Simulation summary

r2SCAN gives Bi₂InAu₂Ag in P4̄m2 a mean atomic volume of 25.4 A^3/atom.
PBEsol gives Zr₅Sb₄ in P6₃/mcm (-1% equibiaxial strain in (112̄0)) a mean atomic volume of 21.3 A^3/atom.
vdW-DF2 gives Al₂Y₃Mg in P4/mmm a mean atomic volume of 25.4 A^3/atom.
As measured, unstrained In8IrLa2 (P4/mmm) has a volume of 24.79 Å³/atom (293 K, diffraction). r2SCAN predicts that In₈IrLa₂ in P4/mmm (+1% axial strain in the [110] direction) has a mean atomic volume of 25.4 A^3/atom.
In experiments on KGdTe4 (P4/nbm), the volume is 33.85 Å³/atom (diffraction). r2SCAN predicts that KGdTe4 in P4/nbm has a mean atomic volume of 34.8 A^3/atom.
r2SCAN gives Pt5Ti2Al7 in Cmmm a mean atomic volume of 14.7 A^3/atom.
MACE-MPA-0 (machine-learned potential) gives AlGaAu₂Sr in I4̄m2 a mean atomic volume of 22.2 A^3/atom.
PBEsol gives Ag2CoSnS4 in I-4 (+1% biaxial strain in the (001) plane) a mean atomic volume of 21.5 A^3/atom.
r2SCAN+D3(BJ) gives Sb4S2Se3Te in Pm a mean atomic volume of 27.5 A^3/atom.
r2SCAN gives Nb₃C₂N in Immm a mean atomic volume of 11.1 A^3/atom.
SevenNet-0 (machine-learned potential) predicts that tristrontium aluminate in I4/mmm (-2.4% equibiaxial strain in (100)) has a mean atomic volume of 12.9 A^3/atom.
r2SCAN+rVV10 predicts that Pt₇Co₂ in P3̄1m has a mean atomic volume of 14.4 A^3/atom.